Crystal & Space group & lab value & Functional & Remark & Result \\
\hline
PbCdB$_{2}$O$_{6}$ & R$\bar{3}$ & - & HSE06 & - & calculated minimum direct band gap 3.38 eV; calculated E$_{g}$^SOC 2.83 eV; calculated minimum direct band gap with spin-orbit coupling 3.38 eV \\
K$_{2}$SrSe$_{2}$O$_{8}$ & R$\bar{3}$m & - & r²SCAN & - & calculated minimum direct band gap 4.76 eV \\
Mn2TiS4 & Cm & - & HSE06 & - & calculated minimum direct band gap 0.66 eV \\
VO$_{2}$(M2) & C2/m & - & HSE06 & - & calculated minimum direct band gap 2.16 eV \\
N$_{2}$H$_{8}$ReI$_{6}$ & P4/mnc & - & HSE06 & - & calculated minimum direct band gap 2.20 eV \\
AgCeTeS & R$\bar{3}$m & - & r²SCAN+rVV10 & - & calculated minimum direct band gap 0.69 eV; calculated E$_{g}$^SOC 0.46 eV \\
Lu$_{4}$Ba$_{3}$O$_{9}$ & R3 & band gap = 5.64 eV (powder, diffuse reflectance) & HSE06 & - & calculated minimum direct band gap 5.00 eV; calculated E$_{g}$^SOC 4.97 eV; calculated minimum direct band gap with spin-orbit coupling 4.97 eV \\
HoBa$_{2}$O$_{3}$Cl & P4/nmm & - & HSE06 & 4f levels left out & calculated minimum direct band gap 4.89 eV \\
Re3S4Cl & P21/c & - & HSE06 & - & calculated minimum direct band gap 2.53 eV; calculated E$_{g}$^SOC 2.45 eV; calculated minimum direct band gap with spin-orbit coupling 2.45 eV \\
MgCaO$_{2}$ & Pmmn & - & GW (G0W0 from r²SCAN) & - & calculated minimum direct band gap 7.00 eV; QP weight at the VBM 0.79; QP renormalization factor Z$_{CBM}$ 0.85 \\
BaO$_{2}$H$_{2}$ & P2$_{1}$/c & - & HSE06 & - & calculated minimum direct band gap 6.33 eV; calculated E$_{g}$^SOC 6.33 eV \\
VLiCl$_{3}$ & C2/m & - & HSE06 & - & calculated minimum direct band gap 4.45 eV \\
MoVNbO$_{6}$ & C2/c & - & HSE06 & - & calculated minimum direct band gap 1.13 eV \\
RbAtCl4 & I4/mcm & - & HSE06 & - & calculated minimum direct band gap 3.39 eV; calculated E$_{g}$^SOC 3.39 eV; calculated minimum direct band gap with spin-orbit coupling 3.51 eV \\
Cr$_{3}$Ba$_{5}$O$_{13}$ & P2$_{1}$ & - & r²SCAN+U & - & calculated minimum direct band gap 0.24 eV \\
NaMn(SO4)2 & P-1 & - & HSE06 & - & calculated minimum direct band gap 2.96 eV \\
PuLi$_{2}$F$_{6}$ & P$\bar{3}$1m & - & HSE06 & - & calculated minimum direct band gap 3.88 eV \\
NiMgPbO$_{4}$ & Imma & - & HSE06 & - & calculated minimum direct band gap 1.95 eV; calculated E$_{g}$^SOC 1.97 eV \\
diaspore-type GaO$_{2}$H & - & GaO2H (Pnma): band gap = 4.9 eV (nanostructure, UV-vis absorption) & HSE06 & - & calculated minimum direct band gap 5.48 eV; calculated E$_{g}$^SOC 5.46 eV \\
Tl$_{2}$IF & Pnma & - & r²SCAN+rVV10 & - & calculated minimum direct band gap 2.75 eV; calculated E$_{g}$^SOC 2.33 eV \\
K$_{2}$CaC$_{2}$O$_{6}$ & R$\bar{3}$m & - & HSE06 & - & calculated minimum direct band gap 6.35 eV; calculated E$_{g}$^SOC 6.35 eV \\
NaAlS$_{2}$O$_{8}$ & C2/m & - & HSE06 & - & calculated minimum direct band gap 8.05 eV; calculated E$_{g}$^SOC 7.80 eV \\
C7H8N2O4 & P-1 & - & HSE06 & - & calculated minimum direct band gap 3.72 eV; calculated E$_{g}$^SOC 3.72 eV \\
C6H4Cl8N2P4 & P21/c & - & HSE06 & - & calculated minimum direct band gap 4.33 eV; calculated E$_{g}$^SOC 4.27 eV \\